First-principles data

According to DFT-LDA, rock-salt ZrN has a B0 of 284 GPa. Experiment gives ZrN (Fm-3m) a bulk modulus of 248 GPa.